DFT results

HNi₄Sn₄Th₄ (R3m) (NSP calculation) was studied in r2SCAN meta-GGA, where its volume equals 22.0 Å³/atom. Within r2SCAN+D4, CdO₄Sb₂ (Pbcn) is found to have a volume of 17.2 Å³/atom. ordered Mg₀.₂Zn₀.₈Cl₂ (R3̄m) was studied in r2SCAN+rVV10, where its volume equals 21.2 Å³/atom. Within r2SCAN meta-GGA, As₄O₈Th₇ (P2/m) is found to have a volume of 20.5 Å³/atom. Within r2SCAN meta-GGA, NdZnON (P63mc) is found to have a volume of 18.1 Å³/atom. Ag2WS4 (I-42m) was studied in r2SCAN meta-GGA, where its volume equals 25.5 Å³/atom. Within r2SCAN meta-GGA, Ba₂CuO₄ (I4/mmm) is found to have a volume of 14.8 Å³/atom. RbS₂Y (R3̄m) was studied in r2SCAN meta-GGA, where its volume equals 27.4 Å³/atom. In experiments on it, the volume is 26.95 Å³/atom (302 K, diffraction).